Simulation summary

r2SCAN+rVV10 gives FeIn2GaTe4 [C2, No. 5] a magnetic moment per atom of 0.0 μ_B/atom. HSE06 gives lithium metatitanate [Pmmn, No. 59] a magnetic moment per atom of 0.0 μ_B/atom. r2SCAN gives YPd3Be2 [P6/mmm] a formation energy from the elements of -0.7 eV atom⁻¹. r2SCAN+rVV10 predicts that Nb4C2PS2 [R3m, No. 160] has a formation energy from the elements of -1.0 eV atom⁻¹. r2SCAN predicts that LiPdAuZn [F-43m, No. 216] has an atomic volume of 14 Å³ per atom. r2SCAN gives lithium tetrafluoroborate [Cmcm, No. 63] a high-frequency dielectric constant ε_∞ of 1.82, a wavenumber of the softest optical phonon of 62 1/cm, a frequency of the highest optical mode at the Γ point (LO–TO splitting included) of 1234 1/cm and a ν(Li) for oscillation in unison with its own images of 336 1/cm. r2SCAN gives Ti2WB4 [Imm2, No. 44] a magnetic moment per atom of 0.0 μ_B/atom. r2SCAN+rVV10 with independent particles and HSE06's gap gives hexagonal InGaO3 [P63/mmc] an electronic contribution to the relative permittivity at the independent-particle level of 3.76, a ν_d of 30.8, a polarization anisotropy of the absorption onset of 0.58 eV and an absorption coefficient at 589 nm of 0.00 per μm. r2SCAN+rVV10 gives Cd2ZrF8·6H2O [C2/c, No. 15] a formation energy from the elements of -1.9 eV atom⁻¹. r2SCAN+D4 predicts that BiTa2Se4 [R-3m, No. 166] has a ρ × λ (worst-case axis) of 51.0 10⁻¹⁶ Ω m² and a mean plasma frequency ω_p,∥ parallel to the layers of 3.92 eV. r2SCAN predicts that Ca2RhH7 [R-3m, No. 166] has a theoretical band-gap energy of 3.3 eV. r2SCAN predicts that AgBr [Cmcm] has an atomic volume of 23 Å³ per atom. Experimentally, AgBr (Fm-3m) has a volume of 24.07 Å³/atom (diffraction). r2SCAN, averaged at 300 K gives Tl2SnAs2Se6 [P-3, No. 147] a direction-averaged hole mass of 0.93 m_0. HSE06 gives Mg3BN3 [P-6m2] a theoretical direct gap E_g^dir of 2.57 eV. r2SCAN predicts that Li2MgPb3 [P4/mmm, No. 123] has an atomic volume of 23 Å³ per atom. r2SCAN gives SrSnF4 [P4/nmm] a formation energy from the elements of -3.3 eV atom⁻¹.